Calculated properties

compound  symmetry  case  functional  remark  result  lab value
CoAg  R-3m  spins ferromagnetic  RPA@PBEsol  doubtful: it includes the strain energy of another functional's geometry  formation energy 0.34 eV/atom  -
RhC4N2H4Br2  Cmmm, No. 65  -  r²SCAN+rVV10  -  formation energy -0.20 eV/atom  -
Hf2O8SiTi  Cmm2, No. 35  (001) in-plane biaxial strain of -2%  GLLB-SC  doubtful  mean electron effective mass 2.40 m_e  -
Nb2O9Pb3Ti  P-3m1, No. 164  -  r2SCAN meta-GGA  -  volume 13.0 Å³/atom  -
CoHg3Ti4  P4/mmm, No. 123  -  PET-OMat-S (machine-learned potential)  doubtful: it relaxed to a cell whose proportions differ from the given one's by over 8%  lowest optical phonon at the zone centre (negative if imaginary) 33.45 cm⁻¹  -
MgO4Sn3  I4mm, No. 107  +2.4% shear deformation between [110] and [001]  r²SCAN+D3(BJ)  -  calculated smallest direct gap 1.899 eV  -
B2 CoGa  Pm-3m, No. 221  pressurized to 15 GPa  HSE06 hybrid DFT  -  calculated band gap 0.00 eV  -
BaPt3Cu2  P6/mmm  +1.2% uniaxial strain along [0001]  r2SCAN meta-GGA  -  lattice constant a 5.498 Å; lattice constant c 4.154 Å; density 12.98 g/cm³; mean distance to the nearest neighbour 2.707 Å; shortest distance from Ba to its first shell of neighbours 3.174 Å; longest distance from Ba to its first shell of neighbours 3.445 Å  -
VRuFe2  P4/mmm  -  revTPSS  doubtful  density of states within about 0.2 eV of the Fermi level 0.920 states/eV per atom; mean Fermi velocity 3.823 10⁵ m/s; spin polarisation near the Fermi level -24.89 %; largest spin moment on one atom 1.509 μB  -
Ge2HgPd8  C2/m, No. 12  -  GGA-PBEsol  -  formation energy -0.37 eV/atom  -
Y2Ni2Si  Immm  -  PBEsol+DMFT  -  largest lasting moment of a d shell in the paramagnet 0.055 μB; largest instantaneous moment of a d shell 0.999 μB; mass enhancement of the quasiparticles 1.096  -
La9Ru2Sn3  P-3m1, No. 164  -  PET-OMat-S (machine-learned potential)  -  formation energy -0.44 eV/atom  -
CoPd3  R-3m, No. 166  pressurized to 10 GPa  DFT-LDA  -  volume 12.8 Å³/atom  -
HfNO2Sc  I212121, No. 24  (001) in-plane biaxial strain of -1%  r2SCAN meta-GGA  -  calculated band gap 2.73 eV  -
PdRuSb  F-43m, No. 216  -  r²SCAN+rVV10  -  volume 18.4 Å³/atom  -
Fe3AlInSi3  P-1  +2% biaxial strain in the (001) plane, other dimensions held  GW (G0W0@HSE06)  -  calculated band gap 1.04 eV  -
Ca5Hg5LiSn  Imm2, No. 44  keeping the LiCa5Zn5Sn lattice  GGA-PBEsol  -  calculated band gap 0.00 eV  -
C38H52N2S2  P-1  -  HSE06+D3  -  lattice constant a 5.890 Å; lattice constant b 11.56 Å; lattice constant c 12.16 Å; density 1.229 g/cm³; mean distance to the nearest neighbour 1.134 Å  a = 6.073 Å (single crystal, 100 K, single-crystal X-ray diffraction, on the paper's own axes)
C32H22Br2O2  P-1, No. 2  -  r²SCAN+D3(BJ)  -  lattice constant a 7.858 Å; lattice constant b 9.160 Å; lattice constant c 9.328 Å; density 1.686 g/cm³; mean distance to the nearest neighbour 1.180 Å; shortest distance from O to its first shell of neighbours 1.207 Å  a = 7.904, b = 9.186, c = 9.414 Å (153.1 K, X-ray diffraction, on the paper's own axes)
Ni2PtRu6  P-3m1, No. 164  -  HSE06 hybrid DFT  -  calculated band gap 0.00 eV  -
Al5Ru2Ta  I4/mmm, No. 139  pressurized to 6 GPa  HSE06 hybrid DFT  -  bulk modulus 180 GPa  -
SeTi2  P63/mmc, No. 194  keeping the Hf2Se lattice  r²SCAN+SOC  -  density of states within about 0.2 eV of the Fermi level 0.884 states/eV per atom  -
Co2Pt2Ni  Imm2  -2.25% biaxial strain in the (001) plane, other dimensions held  EAM (force field)  -  energy relative to the unstrained cell 18.16 meV/atom; mean in-plane stress, positive in tension -10.85 GPa  -
Cd3MgSe4  P21/m, No. 11  -  GGA-PBEsol  -  volume 21.9 Å³/atom  -